Simulation summary

hybrid DFT (HSE06) run on AuNa3O (space group Pm-3m) finished: calculated band gap = 1.81 eV
GW (G₀W₀@r2SCAN) run on powellite (calcium molybdenum oxide) finished: calculated band gap = 5.71 eV [expt.: band gap = 4.5 eV (tetragonal scheelite, single crystal, optical absorption)]
hybrid DFT (HSE06) run on MgGe(PO4)2 (space group C2/m) finished: calculated band gap = 5.52 eV
hybrid DFT (HSE06) run on rhombohedral yttrium oxide fluoride finished: calculated band gap = 6.64 eV [expt.: band gap = 7.2 eV (powder)]
hybrid DFT (HSE06) run on Zn2Rb2SbAs (space group P-6m2) finished: calculated band gap = 0.33 eV
r2SCAN+rVV10 run on KCuRhBr6 (space group C2) finished: calculated band gap = 0.33 eV
DFT (r2SCAN) run on Ir6MnW (space group P4/mmm) finished: calculated band gap = 0.00 eV
hybrid DFT (HSE06) run on GaIrRuTi (space group F-43m) finished: calculated band gap = 0.54 eV